zirconium cobalt hydride (Cmcm) (spin polarization neglected) was studied in DFT-PBE, where its DOS within ~0.2 eV of EF equals 0.500 states/eV per atom. Si3GeSn2 (Imm2) (-1% biaxial strain in the (001) plane) was studied in DFT-PBE (remark: doubtful), where its DOS within ~0.2 eV of EF equals 0.110 states/eV per atom. Within DFT-PBE, MgZn3O4 (Cm) (+3% biaxial strain in the (001) plane) is found to have an electron effective mass m* of 0.20 m_e. Hg₂Mg₅S₆Te (R3m) was studied in PET-OMat-S (machine-learned potential), where its minimum optical phonon frequency ω_min at the Γ point (imaginary modes negative) equals 22.22 cm-1. Within DFT-PBE, TiCoNiSi₆ (P3m1) (7.5 GPa) is found to have a volume per atom of 13.6 Å3/atom. Within SevenNet-l3i5 (machine-learned potential), Zn3Ga2O6 (R3m) (remark: without LO-TO splitting) is found to have an ω_max(Γ) of 609 cm-1. Experiment gives LiBiO3 (Pccn) an optical gap of 1.8 eV (diffuse reflectance). LiBiO3 (R-3c) was studied in revTPSS, where its calculated band-gap energy equals 0.72 eV. manganese(II) chloride (R3̄m) (same cell size and shape as CoCl₂) was studied in r2SCAN+rVV10, where its Hill shear modulus equals 18.22 GPa, its Young's modulus (Voigt–Reuss–Hill average) equals 47.95 GPa, its single-crystal elastic constant C11 equals 91.90 GPa, its single-crystal elastic constant C12 equals 36.17 GPa, its single-crystal elastic constant C13 equals 23.96 GPa and its single-crystal elastic constant C33 equals 55.35 GPa. Within DFT-PBEsol, ScYO₃ (C2/m) is found to have a ΔEf of -3.57 eV/atom. Within DFT (LDA), Mo₂Ir (Fm3̄m) is found to have a volume per atom of 17.5 Å3/atom. BaSnHfTiO₆ (F4̄3m) was studied in DFT-PBE (remark: doubtful: it includes the strain energy of another functional's geometry), where its ΔEf equals -2.79 eV/atom. antimony tetroxide (Fm3̄m) was studied in DFT (LDA), where its D(EF) equals 0.479 states/eV per atom and its avg. Fermi velocity vF equals 3.909 10⁵ m/s. La₂Hg (P6₃/mmc) was studied in PET-OMAD-S (machine-learned potential) (remark: doubtful: it relaxed to a cell whose proportions differ from the given one's by over 8%), where its minimum optical phonon frequency ω_min at the Γ point (imaginary modes negative) equals -33.00 cm-1. Within DFT-PBEsol, CsTaSe3 (P63mc) is found to have a ΔEf of -0.97 eV/atom. HfMoP₂ (Imm2) (-2.4% strain applied along the [001] axis) was studied in SCAN (remark: doubtful), where its DOS within ~0.2 eV of EF equals 0.151 states/eV per atom. Within DFT-PBE, a nanosheet of Ta₂Nb₂TeSe₇ is found to have a DOS within ~0.2 eV of EF of 0.639 states/eV per atom. Within DFT (LDA), TiZrO4 (Pmmn) (on the lattice of HfZrO4) (remark: doubtful) is found to have an electron effective mass m* of 0.87 m_e. Within SevenNet-l3i5 (machine-learned potential), Ti₂N₂O (Cmc2₁) (+1.5% (010) biaxial strain) is found to have an elastic strain energy of 3.170 meV/atom and an average in-plane normal stress (+ tensile, − compressive) of 2.135 GPa. GeSi₅C₅Sn (R3) was studied in DFT-PBE, where its electron effective mass m* equals 0.36 m_e. Within DFT-PBEsol, cubic lead zirconate (Pm3̄m) (6 GPa) is found to have a calculated band-gap energy of 2.36 eV. Within DFT (r2SCAN), Co₃NiSi₄ (R3) (+2.4% strain applied along the [0001] axis) is found to have a DOS within ~0.2 eV of EF of 0.386 states/eV per atom. Ta3WC2N2 (Cm) (-1.2% biaxial strain in the (100) plane) was studied in DFT-PBE, where its DOS within ~0.2 eV of EF equals 0.377 states/eV per atom, its elastic strain energy equals 7.921 meV/atom and its average in-plane normal stress (+ tensile, − compressive) equals -9.730 GPa. Experimentally, CdTe (F-43m) has a volume of 34.01 Å³/atom (diffraction). Within Stillinger-Weber (force field), cadmium telluride (P6₄22) is found to have a volume per atom of 32.1 Å3/atom. Within DFT-PBEsol, Li3In (I4/mmm) (at 6 GPa) is found to have a density of 3.748 g cm⁻³, a mean nearest-neighbour distance of 2.692 Å and an average Li-site bond length (12 nearest neighbors) of 2.831 Å.